First-principles data

compound; space group; system; method; remark; result; measured
K₅HBr₄; R3̄m, No. 166; -; r²SCAN; -; formation energy -1.70 eV per atom; -
Sc₂BC₂; I4/mmm, No. 139; -; r²SCAN; -; wavenumber of the lowest-lying optical phonon at the Brillouin zone centre (negative if imaginary) 212.4 cm⁻¹; -
NbW₂Al; I4/mmm, No. 139; -; TM; -; average DOS within approximately ±0.4 eV of the Fermi level 0.894 states/eV per atom; -
V₄Mn₅O₁₂; C2/c, No. 15; -; LDA; doubtful: it includes the strain energy of another functional's geometry; formation energy -1.99 eV per atom; -
CsSbN₂; Fd3̄m, No. 227; at 2 GPa; r2SCAN+D3(BJ); -; calculated E_g 0.84 eV; -
Pd5Cu; Cmmm; +1.5% biaxial strain in the (001) plane, other dimensions held; PBEsol; doubtful: two programs disagree under PBEsol; E_strain 7.735 meV per atom; -
Li2TlAsS4; I-42m; -; r²SCAN; -; volume per atom 22.6 Å3/atom; -
MgCu₂Zn₃O₆; P31m, No. 157; -; r²SCAN; -; "S-wave velocity of the polycrystalline material 2.040 km/s; Debye temperature derived from elastic moduli 304.0 K"; -
C₁₁H₇N; P2₁, No. 4; +0.75% biaxial strain in the (001) plane; r2SCAN+D3(BJ); -; volume per atom 9.9 Å3/atom; unstrained C11H7N (P21): volume 10.20 Å³/atom (100 K, diffraction)
ZrTaSnS6; Cm; +1% biaxial strain in the (001) plane, other dimensions held; HSE06+D3(BJ); -; calculated E_g 0.00 eV; -
fluorite americium dioxide; -; +2.25% biaxial strain in the (001) plane; PBEsol; -; "density 11.72 g/cm3; average distance from each atom to its closest neighbor 2.331 Å; minimum first-shell distance around O 2.331 Å; longest O–neighbour distance in the first coordination sphere 2.331 Å; strain component in the direction normal to (001) -1.449 %"; unstrained AmO2 (Fm-3m): density 11.7 g/cm³
LaV₂O₆; C2/m, No. 12; +3% biaxial strain in the (010) plane; vdW-DF; -; total magnetic moment per atom 0.11 μB/atom; -
VRuCoGa; P4mm, No. 99; -; r2SCAN+SOC; -; total magnetic moment per atom 0.30 μB/atom; VRuCoGa (alloy, Pm-3m): saturation moment per atom 0.21 μB (5 K, VSM magnetisation isotherm up to 40 kOe)
Cu₁₂Ga₃Ge; Fmm2, No. 42; +1% biaxial strain in the (100) plane; r²SCAN; -; volume per atom 12.4 Å3/atom; -
WAl₈; I4/mmm, No. 139; -1% biaxial strain in the (001) plane; HSE06; -; volume per atom 15.6 Å3/atom; -
ordered SnS₀.₆Te₀.₄; Immm, No. 71; -; LDA; -; volume per atom 26.0 Å3/atom; -
thoreaulite (Ta₂SnO₆); -; +2% uniaxial strain along [010], other dimensions held; HSE06; -; "calculated minimum direct band gap 3.237 eV; E_strain 3.462 meV per atom; uniaxial tensile stress (negative in compression) 4.229 GPa"; -
post-aragonite calcium carbonate; Pmmn, No. 59; -; PBEsol; -; volume per atom 10.4 Å3/atom; CaCO3 (R-3c): volume 12.22 Å³/atom (diffraction)
Al4SiC4; P63mc; +2% uniaxial strain along [0001], other dimensions held; SevenNet-l3i5 (machine-learned potential); -; "E_strain 4.718 meV per atom; uniaxial tensile stress (negative in compression) 6.539 GPa"; -
magnesium orthogermanate; I4̄2d, No. 122; -; HSE06; -; calculated E_g 5.17 eV; Mg2GeO4 (spinel, Fd-3m): optical gap 5.1 eV (film, spectroscopic ellipsometry)
Ti2Cr2CN3; Cmm2; +1.5% uniaxial strain along [001], other dimensions held; PBEsol; -; "average DOS within approximately ±0.4 eV of the Fermi level 0.544 states/eV per atom; largest atomic spin magnetic moment 1.996 μB; E_strain 3.140 meV per atom; uniaxial tensile stress (negative in compression) 8.065 GPa"; -
Nb2Pt; I4/mcm; -; SevenNet-l3i5 (machine-learned potential); -; wavenumber of the lowest-lying optical phonon at the Brillouin zone centre (negative if imaginary) -53.46 cm⁻¹; -
Zr₂BC; Cmcm, No. 63; -; RPA@r2SCAN; -; formation energy -0.89 eV per atom; -
Pd₂AuTl; P4₂/mmc, No. 131; at 2 GPa; r2SCAN+rVV10; -; calculated E_g 0.00 eV; -